Simulation summary

NiGaSe2 (space group Pmn21) was studied in PBEsol, where its average volume per atom equals 20.7 Å^3/atom.
WIrNi₂ (space group I4/mmm) was studied in LDA, where its Fermi-surface average of vF equals 3.290 10⁵ m/s.
Within PBEsol, Pt₂Cu₂Ga (space group R3̄m) is found to have a frequency of the lowest Γ-point optical mode (negative values denote imaginary frequencies) of 49.84 cm-1.
NbV5 (space group P-3m1) (-1% uniaxial strain along [0001]) was studied in r²SCAN, where its average volume per atom equals 14.1 Å^3/atom.
Within PBEsol, Sr4Ag3Sn (space group Pmm2) (+2% biaxial strain in the (001) plane) (remark: doubtful) is found to have a total energy per atom referenced to zero strain of 3.771 meV atom⁻¹.
Within MACE-MPA-0 (machine-learned potential), GaAl₄N₂P₃ (space group I4̄m2) is found to have an E_form of -0.72 eV atom⁻¹.
Ni₃Sb (space group I4/mmm) was studied in PBEsol, where its average volume per atom equals 12.4 Å^3/atom. Measurements on Ni3Sb (Pmmn) find a volume of 13.02 Å³/atom (diffraction).
Pb₃CdSeTe₃ (space group Cm) (under an applied pressure of 6 GPa) was studied in HSE06, where its cell parameter a equals 14.26 Å, its lattice parameter b equals 4.320 Å, its lattice parameter c equals 7.489 Å, its D_calc equals 8.728 g/cc, its mean NN distance equals 2.959 Å and its minimum first-shell coordination distance d_min of Cd equals 2.841 Å.
MgCd₂Sn₂S₅ (space group R3̄m) (fixed MgCd₂Sn₂Se₅ cell) was studied in HSE06, where its calculated smallest valence-to-conduction band gap at the same k-point equals 1.167 eV.
Within r²SCAN, pentatungsten trisilicide (W₅Si₃) (space group I4/mcm) (-0.8% isotropic strain within the (110) plane) is found to have a strain perpendicular to the (110) plane of 0.575 %.
TiPt2Al (space group P4/mmm) (-2% biaxial strain in the (001) plane) was studied in EAM (force field) (remark: doubtful: it relaxed to a cell whose proportions differ from the given one's by over 8%), where its average volume per atom equals 15.4 Å^3/atom.
Within PBEsol, KTlZn₂P₂ (space group P3̄m1) is found to have a harmonic mean of the directional hole effective masses of 0.189 m_e, a modulus of rigidity (Hill average) of 28.12 GPa, a Young's modulus (Voigt–Reuss–Hill average) of 69.75 GPa, an elastic stiffness c11 of 121.4 GPa and an elastic stiffness c12 of 41.32 GPa.
Within HSE06, Rb₂CdGe (space group Cmcm) (fixed Rb₂CdPb cell) (remark: doubtful: the gap is so narrow that the bands may be crossed or inverted) is found to have a calculated smallest valence-to-conduction band gap at the same k-point of 0.325 eV.
C4H5NO4Se (space group P-1) (+2.4% uniaxial strain along [010]) was studied in DD-PBE0, where its calculated smallest valence-to-conduction band gap at the same k-point equals 5.613 eV.
Within PBEsol, L10 CoPt (space group P4/mmm) is found to have an average volume per atom of 12.9 Å^3/atom. When CoPt (P4/mmm) is measured, the volume is 13.34 Å³/atom (diffraction).
Within DD-r²SCANH, AlGaO₃ (space group C2/c) ((001) biaxial strain, ε∥ = +1.6%, ε⊥ = 0) is found to have a calculated smallest valence-to-conduction band gap at the same k-point of 6.215 eV. In experiments on AlGaO3 (alloy, R-3c), the band gap is 6.45 eV (film, XPS energy-loss onset).
TaPt4Ni4 (space group I4/mmm) was studied in PET-OMat-S (machine-learned potential), where its elastic stiffness c44 equals 114.4 GPa, its Poisson's ratio (Hill) equals 0.333, its polycrystalline longitudinal elastic wave velocity vl equals 4.609 km s⁻¹, its S-wave velocity of the polycrystalline material equals 2.308 km s⁻¹ and its Debye temperature (elastic) equals 321.1 K.
Within SCAN, full-Heusler VFe₂Al (+0.5% isotropic strain within the (001) plane) is found to have an average volume per atom of 11.3 Å^3/atom.
Within PET-OMat-S (machine-learned potential), FeIrZn₄ (space group C2/m) is found to have an average volume per atom of 13.8 Å^3/atom.
Nb3CoNi2Si3 (space group P3m1) was studied in PET-OMat-S (machine-learned potential), where its average volume per atom equals 15.3 Å^3/atom.
Within LAK, CsCl-type scandium antimonide (remark: doubtful) is found to have a Fermi-surface average of vF of 3.218 10⁵ m/s.
Within HSE06@PBE, PbTaNO₂ (space group P4/mmm) (fixed BaTaNO₂ cell) is found to have a calculated band gap of 1.58 eV.
Within PBEsol, In₄Al₃Sb₇ (space group R3m) (14% unlike-species pairs, R3m ordering) is found to have a calculated smallest valence-to-conduction band gap at the same k-point of 0.147 eV.
Within LDA, MnTiSb₂ (space group P3̄m1) (all spins aligned parallel) is found to have an average volume per atom of 19.5 Å^3/atom.
Within HSE06@PBE, TaNbO₅ (space group Pm) (under an applied pressure of 10 GPa) is found to have a calculated smallest valence-to-conduction band gap at the same k-point of 5.115 eV.
Within r²SCAN, Zr2BC (space group Cmcm) is found to have an average volume per atom of 13.5 Å^3/atom.
Within HSE06@PBE, InAl₃N₄ (space group Pm) (+1% isotropic strain within the (001) plane) is found to have a calculated smallest valence-to-conduction band gap at the same k-point of 3.279 eV.
Within rSCAN, Cs4Sn2Cl4IBr3 (space group Amm2) (remark: doubtful: it includes the strain energy of another functional's geometry) is found to have an E_form of -1.68 eV atom⁻¹.
Within r²SCAN, Ge₂Sb₂Se₅ (space group Cm) (+1.5% uniaxial deformation along [100], cell otherwise fixed) (remark: doubtful: the cells may differ in a second way, such as a distortion that only some of them made, so their differences needn't come from the stated change) is found to have a mean NN distance of 2.610 Å, a minimum first-shell coordination distance d_min of Sb of 2.609 Å and a largest Sb–ligand distance in the first coordination shell of 3.220 Å.
Li₇Al (space group P1̄) was studied in LDA, where its incompressibility equals 24 GPa.
Within PET-OMat-S (machine-learned potential), Au₃Cd₄ (space group I4/mmm) is found to have an incompressibility of 70 GPa.
Ca₂Pt₂Hg (space group Immm) was studied in r²SCAN, where its Debye temperature (elastic) equals 202.2 K.